First-principles data

PBE+D3(BJ) run on niobium tungsten selenide (NbWSe4) (Cm) finished: average interlayer distance d = 6.221 Å
DFT (PBE) run on Cs2IBr (P4/mmm), Br-site Se (Se_{Br}), 1 in 8 finished: net spin magnetic moment per cell = 1 μ_B, maximum spin magnetic moment on a single atom = 0.979 μ_B
DFT (PBEsol) run on GaInAsSb (P3m1) finished: lattice constant a = 4.293 Å, unit-cell parameter c = 7.151 Å, mass density = 5.546 g/cm^3, mean distance to the closest neighbouring atom = 2.610 Å, smallest interatomic separation = 2.575 Å
DFT (PBEsol) run on indium gallium antimonide (InGaSb2) (P3m1), (11-20) slab, 8.9 Å film finished: surface energy = 0.40 J/m²
DFT (PBEsol) run on Fe2ZrSi2 (I4/mmm), (100) surface, 3.8 Å film (remark: doubtful) finished: mean distance to the closest neighbouring atom = 2.332 Å, slab thickness between the outermost nuclei = 2.881 Å, smallest interatomic separation = 2.274 Å
DFT (PBE) run on tungsten phosphide (WP), (100) slab, about 9 Å thick finished: calculated bandgap energy = 0.00 eV
DFT (PBEsol) run on gallium aluminum oxide (Ga3AlO6) (R3), Ga-site Si (Si_{Ga}) (site 3 of 3), 1 in 12 finished: substitutional energy = 0.09 eV
DFT (PBEsol) run on SnGe7Si2 (Cm), Ge-site As (As_{Ge}) (site 4 of 7), 1 in 21 finished: electronic density of states near the Fermi level (within about 0.4 eV) = 0.157 states/eV per atom
DFT (PBEsol) run on Zr4PtZn, (100) film, about 11 Å thick ({001} on the underlying tetragonal axes), with Ta for the outermost Zr finished: electronic density of states near the Fermi level (within about 0.2 eV) = 1.228 states/eV per atom
DFT (r2SCAN) run on calcium cadmium oxide (Ca3CdO4) (P4/mmm), (1 1 0) slab, 7.1 Å film finished: IP = 4.28 eV
SevenNet-0 (machine-learned potential) run on thortveitite-type Mg2As2O7 (C2/m) finished: volume per atom = 12.3 Å^3/atom; vs measured: volume = 11.77 Å³/atom (diffraction)
DFT (PBE) run on intermetallic ZrWAl6 (C2/m), neutral H interstitial (H_{i}), under +1% of biaxial strain in the (001) plane ({101} on the underlying tetragonal axes), 24-atom cell finished: electronic density of states near the Fermi level (within about 0.4 eV) = 0.313 states/eV per atom